Simulation summary

formula, space group, case, theory, remark, calculated energy band gap [eV], observed
trigonal HfSiC2, "P3m1, trigonal", -, HSE06@PBE, -, 1.73, -
tetragonal Zr4CoAu, "I422, tetragonal", [100]–[001] shear strain: +1.2%, GGA-PBE, -, 0.00, -
orthorhombic B3Sb2As, "Imm2, orthorhombic", +0.75% biaxial strain parallel to (001), HSE06+D3(BJ), -, 1.26, -
monoclinic Sn2GeSi5, "Cm, monoclinic", -, GGA-PBEsol, -, 0.00, -
hexagonal WMoS2Se2, "P-6m2, hexagonal", external pressure of 8 GPa, PBE0, -, 1.54, "WMoS2Se2 (alloy, P63/mmc): optical gap = 1.74 eV (nanostructure, UV-Vis absorbance)"
Pb2SnSe3, P-3m1, at 2 GPa, HSE06 hybrid DFT, -, 0.38, "Pb2SnSe3 (alloy, Fm-3m): band gap = 0.1 eV (film, doped, 2 K, infrared Landau-level magneto-spectroscopy)"
trigonal WMoTa2S8, "P3m1, trigonal", -1% biaxial strain parallel to (0001), r2SCAN meta-GGA, -, 0.00, -
double perovskite Cs2CuBiCl6, "Fm-3m, cubic", external pressure of 8 GPa, HSE06 hybrid DFT, -, 1.91, -
orthorhombic WMoO6, "Amm2, orthorhombic", "(001) biaxial strain, ε_∥ = +3%, ε_⊥ = 0", rev-vdW-DF2, doubtful: the gap is so narrow that the bands may be crossed or inverted, 0.10, -
TiGeSi, F222, -3% uniaxial strain along [100], GGA-PBEsol, -, 0.00, -
InGaTe2, I222, -1% biaxial strain in the (010) plane, GGA-PBE, doubtful: the gap is so narrow that the bands may be crossed or inverted, 0.06, -
tetragonal CuSnS2, "P4mm, tetragonal", -, optB86b-vdW, -, 0.00, -
CuPt-ordered InGaSb2, R3m, -, HSEsol, -, 0.00, "Ga0.5In0.5Sb (alloy, F-43m): band gap = 0.34 eV"
1T-TaS2, "P-3m1, trigonal", external pressure of 8 GPa, r2SCAN+rVV10, -, 0.00, -
PtSe2, -, "2D form, biaxial strain ε_∥ = +4.8%", GGA-PBEsol, -, 1.01, -
WMoS2Te2, -, 2D form, DFT-LDA, -, 1.04, -
triclinic K2Li8TaNbO10, "P1, triclinic", "(010) biaxial strain, ε_∥ = +1.6%, ε_⊥ = 0", optB88-vdW, -, 4.17, -
rhombohedral ScInSe2Te, "R3m, rhombohedral", -, DFT-LDA, doubtful: the gap is so narrow that the bands may be crossed or inverted, 0.12, -
trigonal MgZnO2, "P3m1, trigonal", +1% biaxial strain parallel to (0001), HSE06@PBE, -, 3.45, "Mg0.5Zn0.5O (alloy): band gap = 4.5 eV (film, metastable solid solution)"
tetragonal Mg2ZnO3, "I4/mmm, tetragonal", "uniaxial [100] strain of +1.6%, laterally clamped", GGA-PBEsol, -, 2.26, -
rhombohedral AuInCl4, "R-3m, rhombohedral", -, r2SCAN+D3(BJ), -, 1.28, -
tetragonal TeBr2, "P42/mnm, tetragonal", -, HSE06 hybrid DFT, -, 1.48, -
AgAlOSe, Pmm2, at 0.5 GPa, revPBE+D3(BJ), -, 0.00, -
orthorhombic GeSnO3, "Amm2, orthorhombic", -, HSE06 hybrid DFT, -, 2.29, -